| crystal | symmetry | system | measured | functional | V/N [A^3/atom] |
|---|---|---|---|---|---|
| L12 TiPt3 | - | - | volume = 14.80 Å³/atom (diffraction) | DFT (LDA) | 14.5 |
| PbZrSe3 | P63/mmc | - | - | DFT-PBEsol | 25.7 |
| wurtzite cadmium sulfide | P6_3mc, No. 186 | - | volume = 25.12 Å³/atom (diffraction) | DFT (LDA) | 24.4 |
| α-ThSi2-type strontium disilicide | - | (001) plane strained biaxially by +1.5% | unstrained SrSi2 (I41/amd): volume = 22.63 Å³/atom (diffraction) | DFT-PBE | 23.6 |
| orthorhombic Hf3Ni2Si3 | Cmcm, No. 63 | (100) plane strained biaxially by +1.2% | unstrained Hf3Ni2Si3 (Cmcm): volume = 15.35 Å³/atom (diffraction) | PET-MAD-S 1.6 (machine-learned potential) | 15.2 |
| β-Li2SO4 | P21/c | -0.75% uniaxial strain along [010] | unstrained Li2SO4 (P21/c): volume = 11.70 Å³/atom (diffraction) | r2SCAN+D3(BJ) | 11.4 |
| triclinic ordered ZrBr2.5Cl1.5 | P1, No. 1 | (010) plane strained biaxially by +2.4% | - | PBE+D3(BJ) | 32.0 |
| Al4TeSeS2 | Fmm2 | - | - | DFT-PBEsol | 22.6 |
| trigonal ordered Ga0.5Al0.5As | P3m1, No. 156 | (0001) plane strained biaxially by +2.4% | - | DFT-r2SCAN | 23.7 |
| orthorhombic MgCd2Se3 | Immm, No. 71 | - | - | DFT-PBEsol | 21.8 |
| zinc-blende MnN | F-43m | -1% biaxial strain in the (110) plane | - | DFT-r2SCAN | 9.4 |
| trigonal SnNCl | P3m1, No. 156 | - | - | PBE+D3 | 18.8 |
| wurtzite cadmium telluride | - | - | CdTe (F-43m): volume = 34.01 Å³/atom (diffraction) | Stillinger-Weber (force field) | 34.0 |
| orthorhombic ordered Hf0.5Zr0.5O2 | Pmmn, No. 59 | uniaxial strain ε = -1% along [100] | - | DFT-PBE | 11.4 |
| orthorhombic copper dialuminide (CuAl2) | Cmmm, No. 65 | - | CuAl2 (I4/mcm): volume = 14.96 Å³/atom (diffraction) | DFT-PBEsol | 14.3 |
| Hg4S3Te | P-4m2 | P-4m2 order | - | DFT-PBEsol | 27.6 |
| rhombohedral Bi2TiAlO6 | R3, No. 146 | - | - | DFT-PBEsol | 11.6 |
| cubic RuCuAl | F-43m, No. 216 | - | - | PET-OMat-S (machine-learned potential) | 16.2 |
| orthorhombic TiMoCo | Ima2, No. 46 | - | - | r2SCAN+rVV10 | 13.9 |
| Ag2CdSnS4 | I-42m | - | - | PBEsol+D3 | 23.4 |
| trigonal ZrMoN2 | P-3m1, No. 164 | - | - | DFT-PBEsol | 10.8 |
| orthorhombic Si2CO6 | C222, No. 21 | - | - | MACE-MPA-0+D3(BJ) (machine-learned potential) | 11.7 |
| β-silicon nitride | - | (11-20) plane strained biaxially by +0.75% | unstrained Si3N4 (P63/m): volume = 10.39 Å³/atom (200 K, diffraction) | PBE+D3(BJ) | 10.6 |
| trigonal Li2ScAlO4 | P-3m1, No. 164 | - | - | DFT-r2SCAN | 11.1 |
| tetragonal B2NP | P-4m2, No. 115 | - | - | DFT-r2SCAN | 8.7 |
| In2PAs | I-42d | - | - | DFT-PBE | 28.0 |
| omega-phase titanium | - | uniaxial strain ε = +0.5% along [11-20] | unstrained Ti (P63/mmc): volume = 17.66 Å³/atom (diffraction) | PET-OMAD-S (machine-learned potential) | 16.5 |
| hexagonal BaCuSb | P6_3/mmc, No. 194 | at a pressure of 1 GPa | - | DFT-PBEsol | 27.6 |
| NbTaCSi | R3m | at 10 GPa | - | DFT-r2SCAN | 13.5 |
| orthorhombic Fe2CoPtNi4 | Pmmm, No. 47 | - | - | PET-OMat-S (machine-learned potential) | 11.7 |
| ScIn2YN4 | P3m1 | - | - | DFT-PBEsol | 15.5 |
| high quartz (silica) | - | - | volume = 13.23 Å³/atom (diffraction) | PET-OMAD-S (machine-learned potential) | 13.9 |